First-principles data

| formula | space group | case | method | remark | highest zone-center phonon [cm⁻¹] | measured |
|---|---|---|---|---|---|---|
| Be2Sn2PAs3 | C2 | (001) in-plane biaxial strain of +1.5% | HSE06 hybrid DFT | without LO-TO splitting | 528 | - |
| ScZrPd4Ga2 | P-6m2 | - | DFT (PBEsol) | without LO-TO splitting | 219 | - |
| beta-GaSe | P63/mmc | - | r²SCAN+D3(BJ) | without LO-TO splitting | 311 | highest zone-centre phonon = 306.4 cm⁻¹ (hexagonal layered (beta), single crystal, Raman scattering) |
| BaBiSbO6 | P312 | - | MACE-MPA-0 (machine-learned potential) | without LO-TO splitting | 590 | - |
| PdPtSn2S8 | P-1 | ε_biax = +3.6% in the (100) plane, all other strains zero | rVV10 | without LO-TO splitting | 301 | - |
| BaLiMg2 | P4/mmm | - | HSE06 hybrid DFT | without LO-TO splitting | 189 | - |
| In4PBiSb2 | Amm2 | - | HSE06 hybrid DFT | without LO-TO splitting | 278 | - |
| HfTiMnNi | P4mm | - | HSE06 hybrid DFT | without LO-TO splitting | 325 | - |
| In2Te | Cmcm | - | PET-OMat-S (machine-learned potential) | without LO-TO splitting | 100 | - |
| CsAg2F3 | Immm | - | WC | without LO-TO splitting | 319 | - |
| SnSb2S2Te2 | R3m | under uniaxial strain of +1.6% in the [1-100] direction | rVV10 | without LO-TO splitting | 220 | - |
| CaH4O2Br2 | C2/m | - | SevenNet-0 (machine-learned potential) | without LO-TO splitting | 3477 | - |